Simulation summary

When InBPAs in Pmm2 is calculated with PBEsol, the volume is 19 A^3/atom.
In the lab, In2O3 (R-3c) shows a volume of 12.61 Å³/atom (diffraction). When Rh2O3(III)-type In₂O₃ is calculated with PBEsol, the volume is 13 A^3/atom.
Experiment gives BNdO3 (Pnma) at ambient pressure a volume of 11.73 Å³/atom (diffraction). We ran PET-OMat-S (machine-learned potential) on aragonite-type BNdO₃ (at 3 GPa) and found that its volume is 12 A^3/atom.
Experimentally, unstrained LaNbO4 (C2/c) has a volume of 13.95 Å³/atom (diffraction). We ran PBEsol on m-LaNbO₄ (+1.5% biaxial strain in the (001) plane) and found that its volume is 14 A^3/atom.